Computed values

| compound | space group | system | method | theoretical minimum direct band gap [eV] | expt. |
|---|---|---|---|---|---|
| MgZnO2 | R-3m | - | PBE | 2.716 | MgZnO2 (alloy, P63mc): band gap = 4.5 eV (film) |
| LaTaN2O | Fmmm, orthorhombic | - | GW (G₀W₀@PBEsol) | 1.422 | LaTaN2O (alloy, Imma): band gap = 2.0 eV (optical measurement) |
| GeSi2 | P3m1 | -2% uniaxial strain along [0001] | r2SCANh | 1.681 | - |
| silicon dioxide (SiO2) | Cc, monoclinic | -3.6% uniaxial strain along [010] | HSE06@PBE | 7.629 | unstrained SiO2 (P42/mnm): optical gap = 8.75 eV (single crystal, 290 K, optical absorption threshold) |
| ordered GeS0.25Te0.75 | Pm, monoclinic | - | LDA | 0.384 | - |
| InGa4AlAs6 | P3m1 | -1% uniaxial strain along [0001] | PBEsol | 0.272 | - |
| YSc2InN4 | I-4m2, tetragonal | +0.8% uniaxial strain along [110] | PBEsol | 0.649 | - |
| ordered Hf0.5Zr0.5O2 | P-4m2, tetragonal | -1.6% uniaxial strain along [110] | PBE | 4.421 | - |
| tungsten diselenide (WSe2) | - | 2D slab, on the lattice of WS2 | r2SCAN | 2.267 | - |
| Li3CaMnP3 | R-3, rhombohedral | - | r2SCAN | 0.647 | - |
| ordered K0.8Na0.2Cl | I4/mmm, tetragonal | at 4 GPa | PBE0 | 7.496 | - |
| Cd4Hg2SeS5 | P3m1, trigonal | +3% biaxial strain in the (11-20) plane | r2SCAN | 0.362 | - |
| BiSb3Se3Te3 | R3m, rhombohedral | -2.25% biaxial strain in the (001) plane, other dimensions held | HSEsol | 0.182 | - |
| tetragonal lead titanium oxide | P4mm, tetragonal | +2% biaxial strain in the (001) plane | GW (G₀W₀@PBE) | 3.353 | - |
| AuInBr4 | C2/m, monoclinic | - | r2SCAN | 0.905 | - |
| ordered CdS0.5Se0.5 | R3m, rhombohedral | - | HSE03 | 1.489 | - |
| ordered Ga0.8Al0.2P | Cm, monoclinic | +2% biaxial strain in the (001) plane | HSE06@PBE | 2.284 | - |
| ordered Mo0.5W0.5O3 | P4mm, tetragonal | - | HSE06@PBE | 1.815 | - |
| PtPdSe3S | P21, monoclinic | +3% uniaxial strain along [010], other dimensions held | HSE06@PBE | 1.417 | - |
| wurtzite boron nitride | - | -0.8% biaxial strain in the (11-20) plane | GLLB-SC | 10.85 | BN (hexagonal (layered), P63/mmc): smallest direct gap = 6.42 eV (film, 300 K, photocurrent excitation spectroscopy) |
| ordered Cd0.5Zn0.5Se | P-4m2, tetragonal | - | TASK | 2.122 | Cd0.5Zn0.5Se (alloy, F-43m): band gap = 2.1 eV (experimental value quoted from Adachi's 2009 compilation) |
| β-quartz germanium oxide | - | - | mBJ | 5.482 | GeO2 (rutile, P42/mnm): band gap = 4.6 eV |
| Ga2AlN3 | P63mc, hexagonal | - | LDA | 2.330 | Ga2AlN3 (alloy, P63mc): band gap = 4.09 eV (film, photoluminescence peak) |
| InAl3P2As2 | Pmm2, orthorhombic | at 1.5 GPa | HSE06@PBE | 2.015 | - |
| ordered Si0.5Ge0.5O2 | P21/c, monoclinic | +2.25% biaxial strain in the (001) plane | HSE06@PBE | 4.753 | - |
| La4S5O | Cm, monoclinic | -1.2% biaxial strain in the (001) plane | HSE06@PBE | 3.638 | - |
| SnHfO4 | P-421m, tetragonal | +1.5% uniaxial strain along [110] | HSE06@PBE | 4.340 | - |
| Ga5InN6 | P2/m | on the lattice of Sc5InN6 | HSE06 | 1.520 | - |
| Ga5ScN6 | R3, rhombohedral | on the lattice of Ga5AlN6 | PBEsol | 2.629 | - |
| ordered Hf0.5Ti0.5O2 | P21, monoclinic | +3% uniaxial strain along [001] | PBE | 2.681 | - |
| AlInN2 | R-3m | on the lattice of ScInN2 | GW (G₀W₀@PBEsol) | 1.736 | Al0.5In0.5N (alloy, wurtzite, P63mc): optical gap = 2.56 eV (film, sputtered on sapphire, degenerate n-type 10^20-10^21 cm-3, Burstein-Moss shifted) |
| 6R-PbI2 | R-3m | - | GW (G₀W₀@PBE) | 3.025 | PbI2 (hexagonal, P-3m1): band gap = 2.3 eV (300 K, direct) |